First-principles data

Within DFT-r2SCAN, zinc-blende boron monophosphide is found to have an effective mass of electrons of 0.31 mₑ. When BP (F-43m) is measured, the electron mass is 0.67 m_e (zincblende, 300 K).
Within DFT-PBEsol, fluorite-type AuGa2 (under 2.5 GPa pressure) is found to have a lowest q = 0 optical phonon frequency ν_opt (minus sign if imaginary) of 150.6 cm-1, a total EPC strength λ of 0.492 and a mean free path of electrons at 300 K of 12.34 nm. When AuGa2 (fluorite, Fm-3m) at ambient pressure is measured, the electron–phonon coupling constant is 0.442 (single crystal, by McMillan's formula, from measured Tc, assuming mu* = 0.1).
Within GFN1-xTB (tight binding), Ti [P6/mmm] (+0.75% shear strain between [11-20] and [0001]) is found to have an E(ε) − E(0) of 0.070 meV atom⁻¹ and a stress in shear of 0.151 GPa.
Sr2NH [R-3m] (+2.4% uniaxial strain along [11-20], other dimensions held) was studied in PBE+D4, where its computed lowest direct band-gap energy E_dir equals 1.768 eV.
MgZnSSe [#25] (+2.4% isotropic strain within the (010) plane) was studied in DFT-PBEsol, where its lattice constant a equals 4.050 Å, its unit-cell edge length b equals 3.923 Å, its unit-cell edge length c equals 5.802 Å, its density equals 3.615 g/cm³, its mean NN distance equals 2.422 Å and its minimum first-shell distance around Se equals 2.447 Å.
YAlN2 [P3m1] (+3% biaxial strain in the (0001) plane) was studied in DFT-PBEsol, where its single-crystal elastic constant C33 equals 157.6 GPa, its single-crystal elastic constant C44 equals 55.34 GPa, its E(ε) − E(0) equals 11.58 meV atom⁻¹, its direction-averaged in-plane stress σ_ip (positive for tension) equals 4.297 GPa, its ν_H equals 0.346 and its v_L (polycrystal) equals 6.648 km s⁻¹.
TiTaNb2N4 [#99] was studied in PET-OMat-S (machine-learned potential), where its formation enthalpy equals -1.16 eV/atom.
ditungsten nitride [#141] (at the lattice parameters of Ti2N) was studied in PET-OMat-S (machine-learned potential) (remark: without LO-TO splitting), where its top zone-centre optical mode equals 579 cm-1.
Within DFT-PBEsol, Ge3Si [#115] (uniaxial [001] strain of +4.5%, laterally clamped) is found to have an E(ε) − E(0) of 16.90 meV atom⁻¹ and a stress along the uniaxial loading direction (positive for tension) of 5.390 GPa.
Within DFT (LDA), galena (lead sulphide) is found to have a ν_H of 0.272, a v_L (polycrystal) of 3.750 km s⁻¹, a polycrystalline transverse sound velocity of 2.099 km s⁻¹ and an elastic Debye temperature θ_D of 238.2 K. Experiment gives it a Poisson's ratio of 0.27 (polycrystal, PECS sintered), a longitudinal speed of sound of 3450 m/s (300 K, ultrasonic pulse-echo), a transverse speed of sound of 1910 m/s, or 1.91 km/s (NaCl type) and a Debye temperature of 227 K (cubic, single crystal).
cubic aluminium antimonide (under 0.5 GPa pressure) was studied in WC, where its atomic volume equals 29.3 A^3/atom. When AlSb (F-43m) at ambient pressure is measured, the volume is 28.86 Å³/atom (diffraction).
Within PET-MAD-S 1.6 (machine-learned potential), hexagonal tantalum diboride is found to have a lowest q = 0 optical phonon frequency ν_opt (minus sign if imaginary) of 419.1 cm-1.
Within DFT-PBEsol, hexagonal molybdenum monophosphide is found to have an atomic volume of 14.1 A^3/atom. As measured, it has a volume of 14.35 Å³/atom (diffraction).
half-Heusler HfPtGe was studied in DFT-r2SCAN, where its lowest q = 0 optical phonon frequency ν_opt (minus sign if imaginary) equals 172.3 cm-1.
MoGeC2 [R3m] was studied in DFT-PBEsol, where its atomic volume equals 12.3 A^3/atom.
Within DFT-PBEsol, cadmium metaarsenate [#162] (under 6 GPa pressure) is found to have an atomic volume of 10.8 A^3/atom. Measurements on CdAs2O6 (P-31m) at ambient pressure find a volume of 10.91 Å³/atom (293 K, diffraction).
CsRbH2 [P4/mmm] was studied in PET-OMAD-S (machine-learned potential), where its isotropic shear modulus μ (Hill approximation) equals 8.02 GPa, its isotropic Young's modulus in the Voigt–Reuss–Hill (VRH) scheme equals 19.99 GPa, its frequency of the highest optical mode at Γ in the computed cell equals 645.2 cm-1, its mixing enthalpy with respect to Fm-3m CsH and Fm-3m RbH equals 8.425 meV atom⁻¹, its ν_H equals 0.246 and its v_L (polycrystal) equals 2.726 km s⁻¹.
Ta2RuCu [I4/mmm] was studied in DFT-r2SCAN (remark: without LO-TO splitting), where its top zone-centre optical mode equals 223 cm-1.
Within PET-OMat-S (machine-learned potential), MgAgAs-type TiPtGe is found to have an atomic volume of 17.9 A^3/atom.
calcium disilicide [#141] was studied in DFT-r2SCAN, where its DOS near E_F (about ±0.2 eV) equals 0.239 states/eV per atom.
Within PET-OMAD-S (machine-learned potential), ScNi2Ga [#225] is found to have a K_0 of 138 GPa.
cubic PMW was studied in DFT-r2SCAN, where its atomic volume equals 12.7 A^3/atom. Measurements on Pb2MgWO6 (Pnma) find a volume of 12.90 Å³/atom (diffraction).
Within DFT-HSE06, pyrite-type ruthenium disulphide is found to have a computed electronic band gap of 1.55 eV. As measured, it has a band gap of 1.4 eV (laurite, approximate value).
TaWSi4 [#65] was studied in DFT-PBEsol, where its formation enthalpy equals -0.48 eV/atom.